Calculated properties

formula  space group  case  functional  remark  result  experiment
Be8HfTa3  Fmmm  -  r2SCAN-L  -  density of states within about 0.4 eV of the Fermi energy 0.346 states/eV per atom  -
Ge2ZrSnO6  P4/mmm  -  GW (G0W0@HSE06)  -  onset energy of strong light absorption (abs. coeff. 10/μm) 3.448 eV; reflectance R at λ = 589 nm 21.81 %; refractive index at 589 nm 2.753; optical constant k at λ = 589 nm 0.000; refractive index at 193 nm 1.226; optical constant k at λ = 193 nm 1.803  -
Hg2MgSTe2  I-4m2  -  PET-OMat-S (machine-learned potential)  -  volume per atom 33 Å³ per atom  -
CaTcF6  R-3  -1% (0001) biaxial strain  PET-MAD-S 1.6 (machine-learned potential)  -  strain energy per atom 0.381 meV per atom; ⟨σ_∥⟩ (tension positive) -0.339 GPa  -
AgAlHfSe4  I-4  -  r²SCAN  -  formation energy -0.9 eV per atom  -
GeCl2F3I  Cmce  -  GW (G0W0@PBEsol)  -  calculated lowest direct band-gap energy E_dir 4.735 eV  -
HgAl4Sb4Te  R3m  -  PBEsol  -  calculated lowest direct band-gap energy E_dir 0.812 eV  -
C20H14N2O2  P-1  -  rVV10  -  a-axis length 7.299 angstrom; unit-cell edge length b 8.284 angstrom; c 12.73 angstrom; D_calc 1.497 g/cm^3; mean NN distance 1.153 angstrom  a = 7.473, b = 8.323, c = 13.124 Å (single crystal, 293 K, single-crystal X-ray diffraction, on the paper's own axes)
Cs3K2AgSb2  R-3m  -  MACE-MPA-0 (machine-learned potential)  -  formation energy -0.4 eV per atom  -
Ca2CdO3  C2/m  -  revTPSS  -  calculated band gap E_g 2.4 eV  -
ordered Rb1.5Na0.5AuAs  Pm  -  r²SCAN  -  calculated band gap E_g 1.0 eV  -
gray arsenic  -  -2.4% (0001) biaxial strain  r2SCAN+D3(BJ)  -  (0001) out-of-plane strain 8.398 %  -
La2SbO2  I4/mmm  at the lattice parameters of Y2SbO2  optB88-vdW  -  density of states within about 0.2 eV of the Fermi energy 0.166 states/eV per atom  -
Hf3WCo2Ge3  Amm2  -  SevenNet-l3i5 (machine-learned potential)  -  Voigt–Reuss–Hill shear modulus 47.85 GPa; modulus of elasticity (Hill average) 131.2 GPa; polycrystalline Poisson's ratio ν (Hill average) 0.370; longitudinal sound velocity v_l (polycrystalline) 4.364 km/s; polycrystalline shear wave velocity 1.980 km/s; Debye temperature (elastic) 264.0 K  -
Co5Ga3  Cmmm  -  LDA  -  magnetic moment 0.4 Bohr magnetons per atom  -
Ni2Pd4Cu3In3  P3m1  at 3 GPa  PBEsol  doubtful: the average over energy may be far from the value at the Fermi level itself, and can even change the other way  density of states within about 0.4 eV of the Fermi energy 0.539 states/eV per atom  -